optB88-vdW gives HfSSe [P3m1, #156] a cell volume per atom of 23.9 Å³/atom.
PET-OMat-S (machine-learned potential) predicts that copper thallium tin phosphide (CuTlSn₂P₄) [C2, #5] has a cell volume per atom of 24.5 Å³/atom.
SevenNet-0 (machine-learned potential) gives the Ti-Co-Cu-Al compound TiCoCuAl [P4mm, #99] a cell volume per atom of 13.1 Å³/atom.
GGA-PBEsol gives VWSi4 [Cmmm] a cell volume per atom of 13.1 Å³/atom.
GGA-PBE gives CdCO₃ [Pnma, #62] a cell volume per atom of 12.4 Å³/atom. As measured, CdCO3 (R-3c) has a volume of 11.39 Å³/atom (diffraction).
PET-MAD-S 1.6 (machine-learned potential) predicts that Mo2AsP [Pmc21] has a cell volume per atom of 15.5 Å³/atom.
PET-OMAD-S (machine-learned potential) gives Au5As [R32] a cell volume per atom of 17.2 Å³/atom.
PET-OMAD-S (machine-learned potential) gives ordered Ge₀.₂₅Sn₀.₆₂₅Si₀.₁₂₅ [R3m, #160] a cell volume per atom of 29.6 Å³/atom.
GGA-PBEsol predicts that Rb4PdPtCl8 [I4/mmm] has a cell volume per atom of 31.6 Å³/atom.
LDA predicts that Ga3P3H2 [R3m] has a cell volume per atom of 16.6 Å³/atom.
PET-OMat-S+D3(BJ) (machine-learned potential) predicts that Ag3TeS3Cl [R3m] has a cell volume per atom of 24.2 Å³/atom.
LDA predicts that δ′-Ti₂N [I4₁/amd, #141] has a cell volume per atom of 12.1 Å³/atom. Experiment gives it a volume of 12.58 Å³/atom (diffraction).
PET-OMat-S (machine-learned potential) predicts that ordered Si₀.₃₇₅Ge₀.₆₂₅ [P4̄3m, #215] has a cell volume per atom of 22.4 Å³/atom.
Tersoff (force field) predicts that cubic GaN has a cell volume per atom of 11.4 Å³/atom. In experiments on GaN (P63mc), the volume is 11.52 Å³/atom (diffraction).
PET-OMAD-S+D3(BJ) (machine-learned potential) predicts that rhodium oxide (Rh₂O₃) [R3̄c, #167] has a cell volume per atom of 10.3 Å³/atom.
GGA-PBEsol predicts that ZrGeTe [P4/nmm, #129] has a cell volume per atom of 21.1 Å³/atom. Experimentally, it has a volume of 21.42 Å³/atom (diffraction).